DFT results

At the evGW@r2SCAN level, Ba3CaS4 [Pm-3m, cubic] shows a theoretical Eg of 4.01 eV. According to PBEsol, gallium(III) nitride [P42/mnm, tetragonal] has a theoretical direct band gap of 1.903 eV. In the lab, GaN (2H, P63mc) shows a band gap of 3.39 eV (direct). At the PBEsol level, Co3Ir2Si5 [C2/m, monoclinic] (+1.6% [100] uniaxial strain) shows an average DOS within approximately ±0.2 eV of the Fermi level of 0.516 states/eV per atom, an E(ε) − E(0) of 1.271 meV atom⁻¹ and a σ (uniaxial, tension positive) of 2.122 GPa. At the r2SCAN level, InBi3Se2Te4 [Imm2, orthorhombic] shows a theoretical density of 7.460 g/cm^3, an average nearest-neighbor distance ⟨dNN⟩ of 3.033 Å, an a of 4.350 Å, a lattice parameter b of 6.281 Å, a c of 22.98 Å and a ⟨d⟩ from the Bi site to its 6 NNs of 3.145 Å. According to PBEsol, MnCo3Pt2Ni2 [P-4m2] (at 12 GPa) has an average volume per atom of 11.4 Å³/atom. At the PBEsol level, InAlN2 [P3m1, trigonal] (remark: doubtful) shows a relative permittivity εr (electronic contribution, averaged over directions) of 6.946 and a polarization-averaged long-wavelength refractive index of 2.636. At the mBJ level, MgY2SiN4 [I-42m, tetragonal] shows a hole eff. mass (directional harmonic avg.) of 1.820 m_e. According to PBEsol, V2NbGa2 [P4/mbm, tetragonal] has a heat of formation of -0.22 eV/atom. According to PBEsol, TiCr2Ag9 [P4/mmm, tetragonal] (lattice fixed to that of TiCr2Pt9) has an average DOS within approximately ±0.4 eV of the Fermi level of 0.592 states/eV per atom, a spin polarization near EF of 7.28 %, a Voigt–Reuss–Hill shear modulus of 52.09 GPa, an aggregate Young's modulus Y (VRH) of 144.9 GPa, an elastic stiffness constant C11 of 253.8 GPa and an elastic stiffness constant C12 of 201.4 GPa. According to HISS, tungstic oxide [P6/mmm, hexagonal] (remark: without LO-TO splitting) has a highest optical phonon frequency at Γ of 950 cm-1. According to LDA, Ba2TiGeO6 [P4/mmm, tetragonal] has an average volume per atom of 12.0 Å³/atom. At the LDA level, Fe2ZrGe2 [I4/mmm, tetragonal] (remark: doubtful: it includes the strain energy of another functional's geometry) shows a heat of formation of -0.39 eV/atom. At the HSE06 level, CaPd5 [F-43m, cubic] shows an average DOS within approximately ±0.2 eV of the Fermi level of 0.533 states/eV per atom. At the PBEsol level, NiWO4 [P2/c] (-1% biaxial strain in the (010) plane) shows a maximum local spin moment of 1.501 μB, a median of the optical transition energies of 3.676 eV, an E(ε) − E(0) of 2.086 meV atom⁻¹ and a mean in-plane stress σ∥ (positive = tensile) of -2.939 GPa. Experimentally, unstrained NiWO4 (P2/c) has an ordered moment of 2.25 μB (single crystal, for Ni, single-crystal neutron diffraction). At the PBEsol level, Nd2Co2Al [Immm, orthorhombic] (remark: doubtful) shows a spin polarization near EF of 75.74 % and a maximum local spin moment of 3.034 μB. According to HSE06, BaMoS4 [I41/a, tetragonal] (ε_biax = +2.4% in the (001) plane) has an average volume per atom of 29.3 Å³/atom.